| Crystal | Symmetry | System | Method | Remark | Result | experiment |
|---|---|---|---|---|---|---|
| CaBi$_{6}$V$_{4}$O$_{20}$ | P$\bar{1}$, #2 | missing O atom (Va$_\text{O}$), site 2i at 0.06 0.81 0.42 | r2SCAN with HSE06 band edges | further charges may be stable | unpaired-spin count for q = +2 0.00; unpaired-spin count for q = +1 1; unpaired-spin count for q = 0 0.00 | - |
| CuIrSiS4 | Imma | (101) surface, ending in Si over Cu, from the bulk band edges | HSE06 | - | ionization potential (IP) 5.75 eV | - |
| TiS$_{3}$ | P2$_{1}$/m, #11 | H in an interstitial position (H$_\text{i}$) | r2SCAN+rVV10 with HSE06 band edges | - | (+1/0) CTL above the VBM 1.00 eV; (+1/0) CTL below the CBM 0.08 eV | - |
| Tl2SiS3 | P-1 | interstitial Tl | r2SCAN+rVV10 with HSE06 band edges | - | (+1/0) CTL above the VBM 2.50 eV; (+1/0) CTL below the CBM 0.14 eV | - |
| epsilon-Bi2O3 | Pccn | (110) surface, ending in BiO over BiO and 2 O, from the bulk band edges | r²SCAN | - | CBM depth below vacuum 2.59 eV | - |
| Li$_{2}$O | Fm$\bar{3}$m, #225 | S incorporated on the O sublattice (S$_\text{O}$) | r2SCAN with HSE06 band edges | - | unpaired-spin count for q = +1 1; unpaired-spin count for q = 0 0.00 | - |
| ScHf$_{3}$N$_{4}$ (110) surface | Pm$\bar{3}$m, #221 | outermost layer a half layer of Hf$_{2}$N$_{2}$, subsurface ScHfN$_{2}$ | r²SCAN | - | displacement of surface hafnium atoms away from the middle of the slab -0.23 Å; displacement of surface nitrogen atoms away from the middle of the slab -0.09 Å | - |
| Ag2MgSnSe4 | I-42m | (001) surface, ending in half a plane of Ag over 2 Se | r2SCAN+rVV10 | - | average surface stress (f$_{xx}$ + f$_{yy}$)/2 (positive in tension) 0.2 N/m | - |
| Ca$_{6}$Bi$_{2}$AsP | P2$_{1}$/c, #14 | missing Bi atom (v$_\text{Bi}$), in the growth that favours it most | r2SCAN+rVV10 with HSE06 band edges | - | formation energy (charge +3, Fermi level at VBM) 0.24 eV; formation energy (charge +2, Fermi level at VBM) 0.59 eV; formation energy (charge +1, Fermi level at VBM) 1.30 eV; formation energy (charge 0, Fermi level at VBM) 2.61 eV; formation energy (charge -1, Fermi level at VBM) 4.49 eV | - |
| Sr$_{3}$Al$_{2}$Ge$_{2}$ (011) surface | Immm, #71 | outermost layer a half layer of Sr, subsurface Sr and Ge | r²SCAN | - | work function 2.67 eV | - |
| CaZn2Sb2 | P-3m1 | (10-11) surface, ending in Zn over Sb | r2SCAN+rVV10 | - | surface energy γ 0.48 J m⁻² | - |
| InAlN2 | Pmc21 | C on N's site, site 2a at 0 0.19 0.59 | r2SCAN with HSE06 band edges | - | photoluminescence linewidth at 300 K for recombination of a conduction-band electron with the defect in charge state 0 0.42 eV | - |
| defect chalcopyrite ZnGa$_{2}$Te$_{4}$ | I$\bar{4}$, #82 | - | r2SCAN+rVV10 | - | d$_{NN}$(Ga–Te) 2.63 Å; d$_{NN}$(Zn–Te) 2.65 Å | - |
| rhombohedral SmOF | - | Cl incorporated on the O sublattice (Cl$_\text{O}$) | HSE06 | 4f levels left out | (+1/0) CTL above the VBM 5.28 eV; (+1/0) CTL below the CBM 0.96 eV; (0/−1) CTL above the VBM 5.45 eV; (0/−1) CTL below the CBM 0.79 eV | - |
| Sr$_{3}$Ir$_{2}$C (101) surface | C2/c, #15 | outermost layer Sr, subsurface Ir | r²SCAN | - | surface energy γ 0.72 J m⁻² | - |
| beta-Li$_{3}$TaO$_{4}$ | C2/c, #15 | - | r²SCAN | - | calculated minimum direct band gap with spin-orbit coupling 5.17 eV | smallest direct gap = 4.85 eV (diffuse reflectance) |
| Ba4PtTi2O10 | Cmce | N on O's site, site 16g at 0.23 0.11 0.96, in the growth that favours it most | r2SCAN with HSE06 band edges | - | formation energy (charge +1, Fermi level at VBM) 2.70 eV; formation energy (charge 0, Fermi level at VBM) 3.77 eV; formation energy (charge -1, Fermi level at VBM) 5.52 eV | - |
| In$_{2}$AlP$_{3}$ | I$\bar{4}$m2, #119 | - | r²SCAN | - | cell volume per atom 23.9 Å³ per atom | - |
| MgCd$_{3}$O$_{4}$ (210) surface | P$\bar{4}$3m, #215 | outermost layer a half layer of MgCd, subsurface O, from the bulk band edges | HSE06 | - | ionization potential (IP) 6.24 eV | - |
| Bi$_{2}$Pt$_{2}$O$_{7}$ | Fd$\bar{3}$m, #227 | F incorporated on the O sublattice (F$_\text{O}$), site 8a at 0.12 0.12 0.12 | r2SCAN with HSE06 band edges | further charges may be stable | unpaired-spin count for q = +1 0.00; unpaired-spin count for q = 0 1 | - |
| BiAl2Se4 | P4/nnc | N on the Se site, growth conditions giving the lowest defect formation energy | r2SCAN+rVV10 with HSE06 band edges | further charges may be stable | formation energy (E$_{F}$ = E$_{g}$/2) 2.14 eV | - |
| ZrTiO$_{4}$ | P2/c, #13 | Cl incorporated on the O sublattice (Cl$_\text{O}$), site 4g at 0.24 0.08 0.59 | HSE06 | further charges may be stable | (+1/0) CTL above the VBM 3.98 eV; (+1/0) CTL below the CBM 0.76 eV | - |
| diamond-cubic Ge | - | Bi–As complex (Bi$_\text{Ge}$–As$_\text{Ge}$) | HSE06 | - | metastable (+2/+1) CTL above the VBM 0.43 eV; metastable (+2/+1) CTL below the CBM 0.32 eV; metastable (+1/0) CTL above the VBM 0.20 eV; metastable (+1/0) CTL below the CBM 0.54 eV | - |
| BaP$_{4}$Te$_{2}$ | Pnma, #62 | Se incorporated on the P sublattice (Se$_\text{P}$), site 4c at 0.1 0.25 0.67 | r2SCAN+rVV10 with HSE06 band edges | further charges may be stable | (+1/−1) CTL above the VBM 0.98 eV; (+1/−1) CTL below the CBM 0.73 eV | - |